Calculated properties

Crystal, Symmetry, System, Functional, Result, experiment
TiAg5Hg, P4/mmm, -, r²SCAN, ρ_calc 9.49 g/cm³; energy above the lowest-energy combination of other phases 199 meV atom⁻¹; cohesive energy 2.62 eV/atom; total density of states (TDOS) at EF 0.41 per eV per atom, -
Sc2TeO6, P-31c, ISPIN = 1, r2SCAN+rVV10, volume per atom 11.7 Å³/atom, -
Hf4Mn3Co2Ga3, C2/m, -, r²SCAN, largest local moment 3.03 μ_B; saturation magnetic polarisation Js 0.22 T; Fermi-level spin polarization magnitude 9 %; ferromagnetic stabilization energy relative to the lowest competing magnetic order -52 meV per magnetic atom, -
Ti5NbC5, C2/m, -, r2SCAN+DMFT at 600 K with a fixed double counting, "minimum of the magnetic-ion character at the VBM and at the CBM (DMFT, 0 if gapless or if the gap is set by a wide band) 0.00 %", -
Hf3WN6, Pna2_1, -, r²SCAN, calculated smallest direct gap 1.54 eV, -
MnGe, P6_3/mmc, ISPIN = 1, r²SCAN, E_form 0.30 eV/atom, -
Mn2NF, Cmcm, -, r²SCAN, volume per atom 11.9 Å³/atom, -
BaCoN, Pnma, -, r²SCAN, E_form -0.55 eV/atom, -
CoNbF6, Pc, -, r2SCAN+U, E_form -2.88 eV/atom, -
In2SnTe, Pmma, (111) surface, r²SCAN, specific surface energy 0.34 J m-2, -
Cu3SnO4, P2_1/c, -, r2SCAN+rVV10, ρ_calc 6.71 g/cm³; energy above the lowest-energy combination of other phases 128 meV atom⁻¹; cohesive energy 4.41 eV/atom; total density of states (TDOS) at EF 0.06 per eV per atom, -
BaSb2Te4, Pnma, ISPIN = 1, HSEsol, calculated smallest direct gap 0.69 eV; ρ_calc 6.21 g/cm³, -
HfFe2Si2, Pbcm, -, r²SCAN, bulk modulus B0 171 GPa, -
Cr2SnTe5, P2_1/m, -, r2SCAN+rVV10, E_form -0.29 eV/atom, -
AgSbO3, Fd-3m, -, HSE06, calculated smallest direct gap 2.12 eV, "band gap 2.3 eV (powder, spectroscopic ellipsometry)"
pseudowollastonite-type BaGeO3, C2/c, -, HSE06, calculated VBM–CBM gap 5.43 eV, -